| Crystal | Symmetry | Case | Functional | Remark | Result | lab value |
|---|---|---|---|---|---|---|
| half-Heusler ZrCoBi (110) | - | 6.6 Å film | r2SCAN | - | surface energy 1.60 J/m2 | - |
| BiSbSeTe₂ | C2/m, No. 12 | 2D form, 1 layer | PBE+D3(BJ) | - | ionization energy 5.10 eV | - |
| C-type Lu₂Si₂O₇ | - | - | MACE-MPA-0 (machine-learned potential) | - | volume 12.7 Å³/atom | volume = 12.51 Å³/atom (293 K, diffraction) |
| Ti₂CoAl₃ | P4mm, No. 99 | - | r2SCAN | - | density of states within about 0.2 eV of the Fermi level 0.771 states/eV per atom | - |
| Sn₃Se₅S | R3, No. 146 | - | LDA | doubtful: it includes the strain energy of another functional's geometry | energy of mixing from SnS2 and SnSe2 in the P-3m1 structure 2.783 meV/atom | - |
| HfGeTe4 | Cmc21 | neutral Te vacancy (site 2 of 4), 36-atom cell | HSE06 | doubtful: the step to a band edge, which was taken from another method's bands, may not hold here | computed widest gap near the Fermi level 1.009 eV; computed gap between filled and empty levels 1.009 eV | undoped HfGeTe4 (Cmc21): optical gap = 0.6 eV (assuming an indirect gap, at room temperature, from a Tauc plot of absorption) |
| WRe₂S₆ | - | 2D form | PBEsol | - | density of states within about 0.4 eV of the Fermi level 0.603 states/eV per atom | - |
| rock-salt ZnO | Fm-3m | - | PET-OMat-S (machine-learned potential) | - | bulk modulus 160 GPa | bulk modulus = 194 GPa (powder, 300 K, high-pressure X-ray diffraction) |
| L12 Fe3Pt | Pm-3m | - | PBE | - | volume 13.0 Å³/atom | volume = 12.97 Å³/atom (diffraction) |
| CdHgSSe (112̄0) | R3m, No. 160 | 4.2 Å film | LDA | - | surface energy 0.39 J/m2 | - |
| TaMoS₂Se₂ | P6̄m2, No. 187 | - | r²SCAN+D3(BJ)-ATM | doubtful | density of states within about 0.4 eV of the Fermi level 0.373 states/eV per atom | - |
| WMo₂AlN₄ | Cm, No. 8 | - | r2SCAN | doubtful: it includes the strain energy of another functional's geometry | formation energy -0.49 eV/atom | - |
| Mg₃ZnIn₂ | P6̄2m, No. 189 | neutral vacant In site (VIn), 36-atom cell | r2SCAN | - | density of states within about 0.4 eV of the Fermi level 0.380 states/eV per atom | - |
| CsCl-type AlCo | - | - | PBE | - | volume 11.7 Å³/atom | - |
| Ba3CaRu2O9 | P-3m1 | - | r2SCAN | doubtful | density of states within about 0.4 eV of the Fermi level 0.556 states/eV per atom | - |
| TiCrN₂ (110) | P4/mmm, No. 123 | 8.3 Å film | PBEsol | - | net magnetic moment 0.66 μB/atom | - |
| Ba₃SnO₅ | I4/mcm, No. 140 | - | PBEsol | doubtful | hole mass (harmonic mean over directions) 1.159 m_e | - |
| Ti2ZrVO8 | C222 | - | PET-OMat-S (machine-learned potential) | - | highest zone-centre vibration of the computed cell 745.5 cm⁻¹ | - |
| VCr₂O₆ (001) | P4₂/mnm, No. 136 | 8.6 Å film | RPBE | - | work function 4.26 eV | - |
| L10 NiFe | - | - | r2SCAN | - | computed band gap 0.00 eV | - |
| YNi₂Pt₃ | Cmmm, No. 65 | - | PBEsol | - | formation energy -0.60 eV/atom | - |
| Si₃CGe₂ | P3m1, No. 156 | neutral native C interstitial (Cᵢ), 24-atom cell, from the pure elements | PBEsol | - | formation energy 1.46 eV | - |
| Nb2AsP | Pc | (010) surface, 14.3 Å film | r²SCAN+D3(BJ)-ATM | - | electron affinity 3.96 eV | - |
| LuBi | - | (001)-oriented film, about 12 Å thick | PBEsol | - | density of states within about 0.2 eV of the Fermi level 0.152 states/eV per atom | - |